DFT results

Sr₃CoPtO₆ (R-3c), Fe_Co, 1 out of 4 / r²SCAN (remark: doubtful: the run may have ended in a false, metastable or unconverged electronic or spin state) / largest spin moment on one atom: 3.897 μB
K2NiCl4 (I4/mmm), (001) surface, 15.0 Å film / r²SCAN / largest spin moment on one atom: 1.667 μB
SiO₂ (P1), Nb_Si (site 2 of 4), 12.5% Nb doping / DFT-LDA (remark: doubtful: differences from other cells or methods may come from unequal k-meshes, smearings or other settings) / largest spin moment on one atom: 0.727 μB
WCl₃Br (C2/m), Te_Br, 1 out of 6 / r2SCAN+D3(BJ) / largest spin moment on one atom: 0.320 μB
Ir₂InO₆(11-20) slab (P-31m), 5.1 Å slab / r²SCAN (remark: doubtful) / largest spin moment on one atom: 0.648 μB
CsVSe2 (C2/c), (001) surface, 8.0 Å film / r²SCAN / largest spin moment on one atom: 1.946 μB
blossite (Cu₂V₂O₇), (010) facet, 5.1 Å slab / r2SCAN+D3(BJ) (remark: not the ground state) / largest spin moment on one atom: 0.627 μB
CsCaI₃ (R-3c), neutral Iᵢ, 30-atom simulation cell / r²SCAN (remark: doubtful: the cell, or its vacuum, may be too small for this result) / largest spin moment on one atom: 0.394 μB
Sr₂FeNiO₆ (Fm-3m), neutral V_O, 40-atom simulation cell / r2SCAN+rVV10 / largest spin moment on one atom: 2.939 μB
Rb₂RhCo₂S₄(110) slab (Fmmm), 4.9 Å slab / HSE / largest spin moment on one atom: 1.950 μB
Cs₂Pd₂CoS₄ (Fmmm) / LDA+U / largest spin moment on one atom: 1.044 μB
Ba₂NiTe₄O₁₀Cl₂ (P-1) / N12 / largest spin moment on one atom: 1.466 μB
Cu₃P₂O₈ (R3) / r2SCAN+D3(BJ) (remark: not the ground state) / largest spin moment on one atom: 0.700 μB; vs lab value: Cu3P2O8 (P-1): ordered moment 0.68 μB (for Cu)
Ca₄IrO₆ (R-3c) / TASK / largest spin moment on one atom: 0.617 μB; vs lab value: ordered moment 0.42 μB (for Ir, taking the moments' arrangement from a calculation, at 4 K, by neutron diffraction, on a powder)
CrAsTe(100) slab (Pca2₁), 6.3 Å slab / GGA-PBEsol / largest spin moment on one atom: 2.936 μB
orthorhombic CuGeO₃ (Pmma) / LDA+U (remark: not the ground state) / largest spin moment on one atom: 0.693 μB
MnSe₂O₅ (C2/c) / HISS / largest spin moment on one atom: 4.483 μB
LaCrF₆ (Fm-3m) / optB86b-vdW+U+SOC / largest spin moment on one atom: 2.933 μB / largest orbital moment on one atom, in size: 0.045 μB
MnPd4Ni4 (I4/mmm) / GGA-PBEsol / largest spin moment on one atom: 3.333 μB
CrMoAg6S8 (Amm2) / OFR2 / largest spin moment on one atom: 1.810 μB
Cd₂MnHgTe₄ (Pmm2) / Hartree-Fock / largest spin moment on one atom: 4.847 μB
MgGd3O (R-3m), Zn substituting for Mg, 1 in 6 / HSE / largest spin moment on one atom: 7.114 μB
PdRuF₆ (R-3) / HSE / largest spin moment on one atom: 1.720 μB
Ta₂VO₆ (P4₂/mnm) / PBEsol+U (remark: not the ground state) / largest spin moment on one atom: 2.533 μB
behoite (BeH₂O₂), As_O (site 2 of 2), 1 out of 16 / GGA-PBEsol (remark: doubtful: the result may have an error that comes from the set-up or the analysis) / largest spin moment on one atom: 0.090 μB
Na₂SiTeO₆ (R3), neutral V_Te, 40-atom simulation cell / GGA-PBEsol / largest spin moment on one atom: 0.686 μB
NaNiO₂(100) slab (Pmmn), 5.6 Å slab / HSE / largest spin moment on one atom: 1.603 μB
Rb₂TiF₅(010) slab (Immm), 9.5 Å slab / HSE / largest spin moment on one atom: 0.800 μB
Y₂VO₅ (C2/c) / SCAN+rVV10 / largest spin moment on one atom: 0.908 μB
3R-ScCuO₂, As_Cu, 1 out of 7 / PBEsol+U (remark: doubtful: differences from other cells or methods may come from unequal k-meshes, smearings or other settings) / largest spin moment on one atom: 0.866 μB
BaIr (R-3m), (11-20) surface, 4.4 Å film / GGA-PBEsol / largest spin moment on one atom: 0.000 μB
CePd₂In (P6₃/mmc) / r²SCAN / largest spin moment on one atom: 0.776 μB; vs lab value: ordered moment 0.11 μB (for Ce, In NMR and NQR in the antiferromagnetic state)